KNaN2Cl in C2/m; PET-MAD-S 1.6 (machine-learned potential); volume 19.9 Å³/atom
Y3Mg2Al in P4/mmm; r2SCAN; volume 26.2 Å³/atom
BaCaAu2P2 in P-3m1; r2SCAN; volume 23.1 Å³/atom
Ni2CuAl3 in P-3m1; HSE12s; volume 12.1 Å³/atom
wurtzite zinc(II) oxide in P6_3mc; PET-MAD-S 1.6+D3(BJ) (machine-learned potential); volume 11.7 Å³/atom; vs lab value: volume 11.90 Å³/atom (293 K, diffraction)
quartz-type germania, -3% biaxial strain in the (0001) plane; HSE06; volume 13.4 Å³/atom; vs lab value: unstrained GeO2 (P3221): volume 13.53 Å³/atom (diffraction)
Ru3CuAl2 in P3m1; PBEsol; volume 13.6 Å³/atom
Ni5Al3 in Cmmm, -1% biaxial strain in the (100) plane; HSE06; volume 11.3 Å³/atom